DFT results

We ran PET-MAD-S 1.6 (machine-learned potential) on the Ir-Cu-Pd compound Ir2Cu2Pd (C2/m) and found that its volume is 13.5 Å³/atom.
We ran CAM-B3LYP on pyrite-type PbO2 (Pa-3) and found that its volume is 12.6 Å³/atom. When PbO2 (P42/mnm) is measured, the volume is 13.88 Å³/atom (diffraction).
We ran HSE06 on CdHgZn2S4 (R3m) (-4.5% uniaxial strain along [11-20]) and found that its volume is 22.3 Å³/atom.
We ran HISS on ZrRuCoSi2 (I-4m2) and found that its volume is 14.1 Å³/atom.
We ran HISS on Zn6S2Te3Se (P1) and found that its volume is 24.3 Å³/atom.
When TiHfSe2Te2 (P3m1) (biaxial ε∥ = +1%, (0001) plane) is calculated with r2SCAN+rVV10, the volume is 26.9 Å³/atom.
When Lu4N2S2Se (C2/m) is calculated with r²SCAN, the volume is 20.3 Å³/atom.
We ran SevenNet-0 (machine-learned potential) on the lanthanum gold zinc silicide La2AuZnSi2 (P-6m2) and found that its volume is 23.1 Å³/atom.
We ran HSE06+D3(BJ) on Lu2YF3Br6 (C2/m) (+0.5% strain applied along the [001] axis) and found that its volume is 27.0 Å³/atom.
We ran BEEF-vdW on the Zn-Ag-Au compound Zn8AgAu (P2/m) and found that its volume is 16.5 Å³/atom.
When SrCa2As2 (P-3m1) (-1.2% biaxial strain in the (0001) plane) is calculated with mBEEF, the volume is 30.8 Å³/atom.
We ran vdW-DF3-opt2 on Y2HfNiCu2Al3 (Amm2) and found that its volume is 17.5 Å³/atom.
We ran PET-MAD-S 1.6 (machine-learned potential) on MoCuAl4 (I4/mmm) and found that its volume is 17.5 Å³/atom.
When the cesium potassium hafnium fluoride CsKHfF6 (P312) is calculated with MS-PBEl, the volume is 24.8 Å³/atom.
We ran vdW-DF2 on PbMgSnS3 (P3m1) and found that its volume is 25.2 Å³/atom.
When Gd2BiO2 (I4/mmm) is calculated with HSE06, the volume is 20.9 Å³/atom.